We ran r2SCAN on Ca3La2MgPt4 (#21) and found that its volume is 24 Å^3/atom.

We ran r2SCAN on Co2CrGe2Mn (#12) and found that its volume is 13 Å^3/atom.

When As3GeInZn (#8) is calculated with r2SCAN, the volume is 24 Å^3/atom.

We ran r2SCAN on Ag2I4Mg (#121) and found that its volume is 38 Å^3/atom.

When ordered In0.25Ga0.75P0.25Sb0.75 (#38) is calculated with r2SCAN, the volume is 28 Å^3/atom.

We ran MACE-MPA-0 (machine-learned potential) on HfN4U3 (#221) and found that its volume is 14 Å^3/atom.

When Be2ZnCdSTe3 (C2) is calculated with MACE-MPA-0 (machine-learned potential), the volume is 25 Å^3/atom.

We ran r²SCAN+rVV10 on GaHgITe (#156) and found that its volume is 33 Å^3/atom.

We ran PET-OMAD-S (machine-learned potential) on Au2Ba4CuZn (#8) and found that its volume is 32 Å^3/atom.

We ran r2SCAN on Ba2BiCaN (#123) and found that its volume is 31 Å^3/atom.

We ran PET-MAD-S 1.6 (machine-learned potential) on Ag2S3 (#43) and found that its volume is 23 Å^3/atom.

As measured, BiKO2 (C2/c) has a volume of 18.92 Å³/atom (diffraction). When BiKO2 (#15) is calculated with HSE06, the volume is 20 Å^3/atom.